Calculated properties

Task: estimate the vdW-DF2 result for the hafnium zirconium niobium nitride Hf2Zr2NbN5 (space group C2).
Answer: D(E) averaged from about 0.4 eV below to about 0.4 eV above E_F 0.367 states/eV per atom

Q: What does SevenNet-0 (machine-learned potential) give for a (1 1 0)-oriented surface of intermetallic Ta2NbRu (space group Fm-3m) (slab thickness = 13.5 Å)?
A: The surface energy is 2.17 J m⁻².

Q: What does DFT (r2SCAN) give for a (0 0 1)-oriented surface of LiInSi2O6 clinopyroxene (slab thickness = 5.1 Å)?
A: The calculated smallest direct gap is 1.832 eV.

Task: estimate the vdW-DF-cx result for a neutral vacant Si site (Va_Si) (14-fold site) in Ge2 Si6 Ta1 Ti3 (space group C222) (periodic cell with 24 atoms).
Answer: D(E) averaged from about 0.4 eV below to about 0.4 eV above E_F 0.452 states/eV per atom

Q: What does DFT (LDA) give for a (1 0 0)-oriented surface of intermetallic V5Cr (space group Cmmm) (slab thickness = 10.4 Å)?
A: The D(E) averaged from about 0.2 eV below to about 0.2 eV above E_F is 1.490 states/eV per atom.

Task: estimate the DFT-PBEsol result for a (1 1 0)-oriented surface of cesium sodium chromium fluoride Cs2NaCrF6 (space group Fm-3m) (slab thickness = 6.1 Å).
Answer: net spin moment 0.30 μ_B/atom

Task: estimate the r2SCAN+SOC result for a (1 1 0)-oriented surface of intermetallic TaV2Ru (space group F-43m) (slab thickness = 4.3 Å) (remark: doubtful: it includes the strain energy of another functional's geometry).
Answer: surface energy 2.74 J m⁻²

Task: estimate the DFT-PBEsol result for neutral O in an interstitial position (O_i) in intermetallic LaRu (space group P6_3/mmc) (supercell size: 32 atoms, reference: pure elements) (remark: doubtful).
Answer: defect formation energy -3.63 eV

Q: What does DFT (r2SCAN) give for a (1 1 0)-oriented surface of intermetallic Zr4WZn3 (space group P4/mmm) (slab thickness = 9.5 Å)?
A: The surface energy is 1.91 J m⁻².

Task: estimate the r2SCAN+SOC result for ordered W1.5Mo0.5C (space group P2/m).
Answer: D(E) averaged from about 0.4 eV below to about 0.4 eV above E_F 0.488 states/eV per atom

Q: What does hybrid DFT (HSE06) give for vanadium substituting for Hf in hafnium iridium nickel silicide Hf2IrNi3Si4 (space group P-4m2) (1-in-8 replacement)?
A: The substitution energy E_sub is 1.62 eV.

Q: What does DFT (LDA) give for a neutral vacant Rb site (Va_Rb) (site 2 of 2) in rubidium tin oxide Rb2Sn2O3 (space group R-3m) (periodic cell with 28 atoms)?
A: The calculated widest DOS gap near the Fermi level E_F is 1.260 eV and the calculated energy gap between occupied and unoccupied states is 0.000 eV.

Task: estimate the DFT (r2SCAN) result for ordered Sn0.25Ge0.75 (space group R3m).
Answer: D(E) averaged from about 0.4 eV below to about 0.4 eV above E_F 0.056 states/eV per atom

Task: estimate the hybrid DFT (HSE06) result for a neutral V vacancy in V2MoAu (space group P4/mmm) (32-atom cell).
Answer: D(E) averaged from about 0.4 eV below to about 0.4 eV above E_F 0.807 states/eV per atom

Q: What does DFT-PBEsol give for a (1 1 0)-oriented surface of intermetallic ScPtNiSn (space group F-43m) (slab thickness = 6.8 Å)?
A: The D(E) averaged from about 0.2 eV below to about 0.2 eV above E_F is 0.583 states/eV per atom.

Q: What does DFT-PBEsol give for Cl1 F2 Ge1 Rb1 (space group P2_1/m)?
A: The incompressibility is 11 GPa.

Q: What does PET-OMat-S+D3(BJ) (machine-learned potential) give for the (001) surface of VAlO3 (space group P21/m) (14.0 Å film) (remark: not the ground state)?
A: The surface energy is 0.84 J m⁻².

Q: What does MS-PBEl give for a (1 0 1)-oriented surface of intermetallic PtCu2 (space group I4_1/amd) (slab thickness = 10.9 Å)?
A: The D(E) averaged from about 0.2 eV below to about 0.2 eV above E_F is 0.574 states/eV per atom.

Q: What does HISS give for orthorhombic-I ZrO2 (space group Pbca)?
A: The calculated smallest direct gap is 6.437 eV.
As measured, ZrO2 (monoclinic, P21/c) has a smallest direct gap of 5.3 eV (electron energy loss spectroscopy).

Q: What does hybrid DFT (HSE06) give for a neutral Ti antisite on the Cu site (Ti_Cu) (site 2 of 2) in intermetallic TiCu6Al6 (space group C2/m) (supercell size: 26 atoms, reference: pure elements) (remark: doubtful: it includes the strain energy of another functional's geometry)?
A: The defect formation energy is 1.45 eV.

Task: estimate the DFT-PBEsol result for intermetallic CoNi (space group Pnma).
Answer: D(E) averaged from about 0.2 eV below to about 0.2 eV above E_F 1.026 states/eV per atom, spin polarization ratio near the Fermi energy -70.67 % and highest spin magnetic moment among all atomic sites 1.728 μ_B
Experimentally, CoNi (alloy, Fm-3m) has an ordered moment of 1.8 μB (for Co, neutron diffuse scattering).

Q: What does hybrid DFT (HSE06) give for the cadmium zinc oxide CdZn2O3 (space group Pm)?
A: The calculated widest DOS gap near the Fermi level E_F is 1.713 eV and the calculated energy gap between occupied and unoccupied states is 1.713 eV.

Q: What does DFT (LDA) give for Ba1 O6 Sn1 Sr1 Ti1 (space group F-43m) (remark: doubtful)?
A: The orientationally averaged effective hole mass (harmonic average) is 1.052 mₑ.

Q: What does DFT-PBEsol give for ordered Mg0.5Zn0.5Hf2 (space group P4/mmm)?
A: The D(E) averaged from about 0.2 eV below to about 0.2 eV above E_F is 0.744 states/eV per atom, the G_VRH is 47.36 GPa, the VRH Young's modulus is 120.4 GPa, the C11 is 173.7 GPa, the C12 is 28.72 GPa and the C13 is 75.72 GPa.